Computed values

Formula & Space group & System & measured & Theory & Remark & Result \\
\hline
CrCo2Al & Fm-3m & - & - & PBEsol & - & average volume per atom 11.2 Å3/atom \\
ordered Ge₁.₅Si₁.₅N₄ & P-6 & +1.6% isotropic strain within the (0001) plane & - & LAK & - & effective mass of electrons 0.35 m0 \\
HfZr₂TiO₈ & I-42m & uniaxially strained by +1.5% along [110] & - & r2SCAN & - & computed direct band gap 3.983 eV \\
caesium silver bismuth bromide (Cs₂AgBiBr₆) & P4/mmm & uniaxially strained by +3% along [100] & unstrained Cs2AgBiBr6 (cubic double perovskite, Fm-3m): band gap = 2.05 eV (powder, UV-Vis absorption) & HSE03 & - & computed bandgap energy 0.00 eV \\
dizinc stannate (Zn₂SnO₄) & Pbam & - & - & PBE & - & lowest q = 0 optical phonon frequency ν_opt (minus sign if imaginary) 50.73 cm^-1 \\
titanium nickelide (TiNi) & P4/nmm & +3% isotropic strain within the (001) plane & unstrained TiNi (austenite, Pm-3m): density = 6.45 g/cm³ (typical value for wire) & PBEsol & - & lattice parameter a 3.153 angstrom; cell parameter along the c axis 5.459 angstrom; volumetric mass density 6.519 g/cc; average nearest-neighbor distance ⟨d_NN⟩ 2.498 angstrom; shortest Ti nearest-neighbour distance 2.498 angstrom; maximum distance from Ti to its first-shell neighbors 3.153 angstrom \\
rutile (titanium(IV) oxide) & - & -3% isotropic strain within the (100) plane & - & optB86b-vdW & - & strain energy per atom 17.97 meV/atom; direction-averaged in-plane stress σ_ip (positive for tension) -9.001 GPa \\
CdZnSe2 & R3m & +2% biaxial strain in the (0001) plane & unstrained CdZnSe2 (alloy, F-43m): band gap = 2.1 eV (experimental value quoted from Adachi's 2009 compilation) & vdW-DF-cx & - & computed bandgap energy 0.83 eV \\
Pb2SiN2Cl2 & C2/m & at 2 GPa & - & r2SCAN & - & average volume per atom 19.9 Å3/atom \\
AuLi₅Cl₆ & R3 & uniaxially strained by -1.2% along [0001] & - & PBE0@PBE & - & computed bandgap energy 4.68 eV \\
YInGa2O6 & P-3m1 & - & - & PBEsol & - & average volume per atom 11.9 Å3/atom \\
TiV₂NbO₈ & Cmmm & -1% isotropic strain within the (001) plane & - & PBEsol & - & lattice parameter a 6.448 angstrom; unit-cell parameter b 6.469 angstrom; cell parameter along the c axis 5.912 angstrom; volumetric mass density 4.991 g/cc; average nearest-neighbor distance ⟨d_NN⟩ 1.939 angstrom; shortest V nearest-neighbour distance 1.907 angstrom \\
Ni₂TlGaO₅ & Cmcm & - & - & PBE+U & - & ΔE_f -1.40 eV/atom \\
Cs2LiGaH4F2 & C2/m & +1% uniaxial strain along [001] & - & PBEsol & - & lowest q = 0 optical phonon frequency ν_opt (minus sign if imaginary) 48.88 cm^-1; ⟨ε_∞⟩ 3.188; orientationally averaged refractive index in the long-wavelength limit 1.786 \\
Li₂OsFeN₆ & R-3 & external pressure of 8 GPa & - & optB86b-vdW & - & DOS near E_F (about ±0.2 eV) 0.618 states/eV per atom; spin polarisation in the vicinity of the Fermi level 9.70 %; largest on-site spin moment 0.337 Bohr magnetons \\
GeTi₅C₅Sn & Cm & - & - & PBEsol & - & average volume per atom 11.7 Å3/atom \\
In₃NPAs & P3m1 & - & - & revPBE & - & lowest q = 0 optical phonon frequency ν_opt (minus sign if imaginary) 42.08 cm^-1 \\
PbSnCl₆ & R3 & - & - & PET-OMat-S+D3(BJ) (machine-learned potential) & - & lowest q = 0 optical phonon frequency ν_opt (minus sign if imaginary) 40.53 cm^-1 \\
cubic Laves phase yttrium dialuminide & - & - & density = 3.933 g/cm³ (X-ray density), a = 7.857 Å & PBEsol & - & volumetric mass density 3.988 g/cc; average nearest-neighbor distance ⟨d_NN⟩ 2.919 angstrom; lattice parameter a 7.807 angstrom; mean bond length between the Y site and its 16 nearest neighbours 3.273 angstrom \\
calcite-type AlBO3 & R-3c & - & - & PBEsol & without LO-TO splitting & highest-frequency Γ mode without LO–TO splitting 1246 cm^-1 \\
ordered W₀.₂₅Mo₀.₇₅N & P-6m2 & - & - & MACE-MPA-0 (machine-learned potential) & - & average volume per atom 9.9 Å3/atom \\
BaTi₂SnO₆ & P4/mmm & - & - & PBEsol & - & ΔE_f -2.79 eV/atom \\
In₄SbAs₂P & P-42m & - & - & SevenNet-0 (machine-learned potential) & - & average volume per atom 30.4 Å3/atom \\
CoAs & P63/mmc & - & CoAs (Cmcm): volume = 13.43 Å³/atom (diffraction) & PBEsol & - & average volume per atom 13.2 Å3/atom \\